Formula & Symmetry & System & Theory & Remark & Result & experimental value \\
\hline
In & I$\bar{4}$3d & - & WC & - & density of states within about 0.2 eV of the Fermi level 0.523 states/eV per atom & - \\
alpha-MoB(110) & - & t$_{film}$ = 4.4 Å & GGA-PBEsol & - & mean distance to the nearest neighbour 2.017 Å; distance between the film's outermost nuclei 2.680 Å; shortest distance between two atoms 1.768 Å & - \\
C15 ScAl2 & Fd-3m & - & r²SCAN & - & density of states within about 0.4 eV of the Fermi level 0.499 states/eV per atom & - \\
Sn2Ge2SSe3 & Pm & sheet, 1 layer & HSE06 & - & calculated band gap 1.37 eV & - \\
AlSc$_2$Mg & - & thin film exposing the (110) face, thickness ~7 Å, Zn replacing the outermost Mg atoms & GGA-PBE & - & work function 3.96 eV & - \\
dolomite MgCaC$_2$O$_6$ & R$\bar{3}$ & - & PBE+D4 & doubtful: it includes the strain energy of another functional's geometry & formation energy -2.29 eV per atom & formation enthalpy -2324.5 kJ/mol (dolomite, 298 K) \\
Mn$_2$LaGe$_2$(101) & I4/mmm & t$_{film}$ = 3.8 Å & GGA-PBEsol & - & magnetic moment 1.24 μB per atom & - \\
SnPbP$_2$ & P3m1 & - & PBE+D3 & - & calculated band gap 0.64 eV & - \\
NiGe & - & (100) film, about 8 Å thick & GGA-PBEsol & - & density of states within about 0.2 eV of the Fermi level 0.561 states/eV per atom & - \\
Heusler Co$_2$FeSi & - & - & GGA-PBEsol & - & density of states within about 0.4 eV of the Fermi level 0.792 states/eV per atom; spin polarisation near the Fermi level -48.70 %; largest spin moment on one atom 2.696 μB & ordered moment 2.6 μB (L2_1 full Heusler, for Fe, 300 K, XMCD at L2) \\
B2 RuTi & Pm$\bar{3}$m & neutral V$_{Ti}$ center, in the titanium-rich limit, using a cell of 32 atoms & GGA-PBEsol & - & formation energy 4.05 eV & - \\
InNi$_2$Sb(100) & Pmn2$_1$ & t$_{film}$ = 5.7 Å & GGA-PBE & - & work function 4.50 eV & - \\
In$_2$LuGaO$_6$ & R3 & - & MACE-MPA-0+D3(BJ) (machine-learned potential) & - & shear modulus (Hill average) 70.07 GPa; Young's modulus (Hill average) 184.8 GPa; elastic constant C11 289.6 GPa; elastic constant C12 146.5 GPa; elastic constant C13 111.9 GPa; elastic constant C33 229.0 GPa & - \\
GaRuZrMg & F$\bar{4}$3m & - & GGA-PBEsol & - & lattice constant a 6.428 Å & - \\
MnP-type IrSi & Pnma & - & r²SCAN & - & density of states within about 0.2 eV of the Fermi level 0.366 states/eV per atom & - \\
HfSnGeSiO8 & Imm2 & - & r2SCAN+D3(BJ)-ATM & - & formation energy -2.50 eV per atom & - \\